Simulation summary

MgCdZnO3 (P-3m1), +2% biaxial strain in the (11-20) plane, other dimensions held by PBE -> calculated bandgap 0.8 eV
SnZnO2 (Cmc21) by rev-vdW-DF2 -> E_f -1.3 eV atom⁻¹
cubic MoF6 (Im-3m) by r2SCAN+rVV10 -> calculated bandgap 4.6 eV
ZrS2 (Fm-3m) by vdW-DF-cx -> volume 20 Å³ per atom
Mg3S2Se (P3m1), under 4 GPa by PBE -> calculated lowest direct bandgap 2.914 eV
Ca2WMoO8 (C2), under biaxial strain of +0.5% in the (010) plane by PBE -> hole conductivity effective mass (directional harmonic mean) 3.663 m_0, strain energy 0.222 meV/atom, average in-plane stress (tensile positive) 0.620 GPa
InGaSb2 (P3m1) by PBEsol -> C44 19.75 GPa, ν_VRH 0.277, Vickers hardness HV from an empirical formula 3.637 GPa, longitudinal acoustic velocity (polycrystalline average) 3.723 km s⁻¹, polycrystalline transverse sound velocity 2.069 km s⁻¹, Debye temperature from elastic constants 217.1 K
scheelite-type HfSiO4 by LDA -> calculated bandgap 4.7 eV; vs experiment: HfSiO4 (amorphous): band gap 6.0 eV
TiNiSi (P-62m) by r²SCAN (remark: doubtful) -> electronic density of states near the Fermi level (within about 0.2 eV) 0.305 states/eV per atom
Ba3SnTi2O9 (P4/mmm), uniaxial [001] strain of -0.8% by PBE -> average electron effective mass 0.67 m_0
Hf2ZrTiN4 (P2/m), under biaxial strain of +2% in the (001) plane by PBE -> a 5.439 Å, unit-cell parameter b 3.249 Å, cell parameter along the c axis 5.613 Å, density 9.851 g/cm3, average nearest-neighbor distance ⟨dNN⟩ 2.253 Å, shortest center-to-vertex distance in the N coordination polyhedron 2.239 Å
half-Heusler ScPdSb (F-43m) by MACE-MPA-0 (machine-learned potential) -> K0 96 GPa
argutite (GeO2), under biaxial strain of +1% in the (001) plane by PBEsol -> lowest zone-center optical phonon frequency (negative if imaginary) 153.9 cm⁻¹, average high-frequency dielectric constant 4.443, orientationally averaged refractive index in the long-wavelength limit 2.108; vs experiment: unstrained GeO2 (P42/mnm): electronic permittivity 4.1 (in the basal plane); unstrained GeO2 (tetragonal, rutile, P42/mnm): refractive index 2.05
Ni2In3 (P-3m1), +1% biaxial strain in the (11-20) plane by PBEsol -> perpendicular strain ε⊥ along the (11-20) normal -0.887 %
ordered Sc0.5In0.5N (P3m1) by MS2 -> E_f -0.8 eV atom⁻¹
alpha-LiBi, under 2 GPa by r²SCAN -> calculated bandgap 0.0 eV; vs experiment: LiBi (P4/mmm) at ambient pressure: band gap 0 eV (a metal, no gap)
orthorhombic ZnSiN2 (Pna2_1) by PBE -> hole conductivity effective mass (directional harmonic mean) 1.176 m_0
4H-ZnS, initial space group P63mc, form 2 by WC -> E_f -0.9 eV atom⁻¹; vs experiment: ZnS (phase not stated): formation enthalpy -205.98 kJ/mol, or -1.0674 eV/atom (298.15 K)
gray As, uniaxial [1-100] strain of +1.2% by SevenNet-l3i5+D3(BJ) (machine-learned potential) -> volume 21 Å³ per atom; vs experiment: unstrained As (R-3m): volume 21.30 Å³/atom (4 K, diffraction)
TiBiFe2O6 (R3), under biaxial strain of +1% in the (0001) plane by PBEsol -> calculated bandgap 0.0 eV
Y2Al5BN8 (P3m1), at 6 GPa by vdW-DF-C09 -> calculated lowest direct bandgap 2.384 eV
MgSnO3 (R3c) by PBE -> calculated bandgap 2.5 eV; vs experiment: MgSnO3 (phase not stated): optical gap 3.38 eV (film, direct allowed, spray-deposited from 1:1 Mg:Sn solution, annealed at 500 C, Tauc plot)
ordered Ta0.6Nb0.4N (Cm) by MACE-MPA-0 (machine-learned potential) -> lowest zone-center optical phonon frequency (negative if imaginary) 128.5 cm⁻¹
InGaO3 (Cm) by PBE (remark: doubtful) -> hole conductivity effective mass (directional harmonic mean) 2.598 m_0
ordered Sn0.8Ge0.2Se2 (P-3m1) by PBE+D3(BJ) -> calculated bandgap 0.0 eV
Tl-2201 (Tl2Ba2CuO6) (I4/mmm), uniaxial [001] strain of -0.5% by PET-OMAD-S (machine-learned potential) -> volume 16 Å³ per atom; vs experiment: unstrained Tl2Ba2CuO6 (Cmce): volume 15.87 Å³/atom (diffraction)
cubic perovskite SrSnO3 by PBEsol -> volume 13 Å³ per atom; vs experiment: SrSnO3 (Pnma): volume 13.13 Å³/atom (diffraction)
YScAl2O6 (P2_1/c), under 2.5 GPa by PBEsol -> a 5.162 Å, unit-cell parameter b 5.180 Å, cell parameter along the c axis 9.664 Å, density 4.239 g/cm3, average nearest-neighbor distance ⟨dNN⟩ 1.840 Å, shortest center-to-vertex distance in the O coordination polyhedron 1.752 Å
cubic antiperovskite Ba3NBi by r²SCAN -> volume 34 Å³ per atom
BeAl (Pm-3m) by revPBE -> electronic density of states near the Fermi level (within about 0.2 eV) 0.335 states/eV per atom, Fermi-surface average of vF 13.86 10⁵ m/s, total-energy difference E − E_P-6m2 -35.45 meV/atom
ordered ZnSe0.5Te0.5 (P-4m2), uniaxial [110] strain of +2% by HSE06@PBE -> calculated lowest direct bandgap 1.641 eV; vs experiment: unstrained ZnSe0.5Te0.5 (alloy, F-43m): band gap 2.3 eV
cubic CsPbBr3 (Pm-3m), +1.5% uniaxial strain along [110] by r²SCAN -> hole conductivity effective mass (directional harmonic mean) 0.177 m_0, strain energy 0.440 meV/atom, σ (uniaxial, tension positive) 0.249 GPa; vs experiment: unstrained CsPbBr3 (Pnma): hole mass 0.26 m_e (angle-resolved photoelectron spectroscopy)